Zr$_{3}$SnO$_{8}$ (Immm) | r²SCAN | theoretical lowest direct band-gap energy E$_{dir}$ 3.216 eV
TiCr3O6 (R3) | PBEsol | atomic volume 10 Å3/atom
Ti$_{3}$MoCo$_{8}$ (R3m) | PBEsol | ρ 8.445 g/cm³ | average nearest-neighbour interatomic distance 2.433 Å | cell parameter a 4.624 Å | lattice parameter c 22.65 Å | average Mo-site bond length (16 nearest neighbors) 2.735 Å
HgCd$_{7}$S$_{6}$Te$_{2}$ (P3m1), (0001)-plane biaxial strain: +1% | PBEsol | theoretical energy band gap 0.0 eV
K$_{2}$PtC$_{2}$ (P$\bar{3}$m1) | PET-OMat-S (machine-learned potential) | atomic volume 25 Å3/atom
RbO$_{3}$Br (R3m) | PBE | electron band mass 0.89 mₑ
Fe$_{2}$Co$_{2}$Ni$_{3}$ (I4mm) | EAM (force field) | minimum optical phonon frequency ω$_{min}$ at the Γ point (imaginary modes negative) 91.20 cm^-1
Y$_{4}$MgZnSe$_{8}$ (F$\bar{4}$3m) | MACE-MPA-0+D3(BJ) (machine-learned potential) | atomic volume 27 Å3/atom
zinc-blende SiGe (F-43m) | PBEsol | atomic volume 21 Å3/atom
InAlO$_{3}$ (Cm) | MACE-MPA-0+D3(BJ) (machine-learned potential) | atomic volume 11 Å3/atom
AlSb (F-43m), -2.4% uniaxial strain along [110], other dimensions held | r²SCAN (remark: without LO-TO splitting) | highest Γ-point phonon frequency 324 cm^-1; vs observed: unstrained AlSb (F-43m): highest zone-centre phonon 319 cm⁻¹ (infrared reststrahlen reflectivity)
HgTe (F-43m), +1.6% uniaxial strain along [110] | LDA (remark: without LO-TO splitting) | highest Γ-point phonon frequency 117 cm^-1; vs observed: HgTe (zinc blende, F-43m): highest zone-centre phonon 116 cm⁻¹ (film, 1.5 K, resonant Raman scattering)
Ga$_{4}$PAs$_{2}$Sb (Amm2), under uniaxial strain of +1% in the [010] direction | PBE | atomic volume 25 Å3/atom
Na2MnF4 (I4/mmm) | PBEsol (remark: doubtful) | reciprocal of the direction-averaged inverse hole effective mass 5.319 mₑ
SiO$_{2}$ (C2/c), (010)-plane biaxial strain: +1.6% | PBE | energy difference ΔE with respect to the unstrained lattice 1.742 meV/atom | average in-plane stress (tensile positive) 1.376 GPa
NaSr$_{2}$TaS$_{6}$ (Fm$\bar{3}$m) | PBEsol | atomic volume 24 Å3/atom
ThNi5 (P6/mmm), +1.5% biaxial strain in the (0001) plane | r²SCAN | density of electronic states g(E) within roughly 0.2 eV on either side of the Fermi level 0.789 states/eV per atom | spin polarization around the Fermi energy -52.14 % | maximum atom-resolved spin moment 0.366 Bohr magnetons
Pb2HfZrO6 (P4/mmm) | PBE | atomic volume 15 Å3/atom
NaBa$_{4}$Bi$_{3}$O (I4/mcm), under uniaxial strain of +1% in the [001] direction | PBEsol | theoretical lowest direct band-gap energy E$_{dir}$ 0.646 eV
ScZnAlO4 (R3m), -2.4% biaxial strain in the (0001) plane | PBEsol | electron band mass 0.42 mₑ
ordered Na$_{0.5}$Li$_{1.5}$Se (Cmme) | PBEsol | atomic volume 28 Å3/atom
ferroelectric NaNO$_{2}$, under uniaxial strain of -0.8% in the [010] direction | GW (G0W0 from PBE) | theoretical energy band gap 6.6 eV; vs observed: unstrained NaNO2 (Imm2): optical gap 3.14 eV (293 K)
ordered Sc$_{0.5}$In$_{0.5}$N (C2/m) | PBEsol | cell parameter a 10.69 Å | b 3.233 Å | lattice parameter c 5.567 Å | ρ 6.566 g/cm³ | average nearest-neighbour interatomic distance 2.252 Å | lattice angle β of the conventional cell 99.20 degrees
zinc-blende AlP (F-43m), +2.25% biaxial strain in the (001) plane | GFN1-xTB (tight binding) | energy difference ΔE with respect to the unstrained lattice 6.365 meV/atom | average in-plane stress (tensile positive) 2.056 GPa
fcc Ru | r²SCAN | K$_{0}$ 333 GPa; vs observed: Ru (P63/mmc): bulk modulus 320.8 GPa (298 K, isothermal)
ordered CdS$_{0.5}$Se$_{0.5}$ (P6$_{3}$mc) | PBEsol (remark: doubtful) | lattice parameter c 13.74 Å
Hf$_{8}$Al$_{2}$C$_{3}$N$_{3}$ (P$\bar{3}$m1) | MACE-MPA-0 (machine-learned potential) | minimum optical phonon frequency ω$_{min}$ at the Γ point (imaginary modes negative) 33.81 cm^-1
SnGeSi$_{2}$O$_{8}$ (Cmmm), at 5 GPa | PBEsol | maximum first-shell bond length around oxygen 2.195 Å | change in cell volume -1.914 %
Cr$_{2}$Fe$_{2}$Ni (Fmm2) | MEAM (force field) | Hill shear modulus 85.44 GPa | isotropic Young's modulus in the Voigt–Reuss–Hill (VRH) scheme 221.4 GPa
Pb$_{2}$ZrTiO$_{6}$ (Pmm2) | SCAN (remark: doubtful: it includes the strain energy of another functional's geometry) | formation energy from the elements -2.7 eV/atom
SrBiO2F, sheet | LAK | formation energy from the elements -2.5 eV/atom
ordered Cd$_{0.375}$Zn$_{0.625}$S (P3m1), under uniaxial strain of +3% in the [1$\bar{1}$00] direction | r²SCAN | atomic volume 22 Å3/atom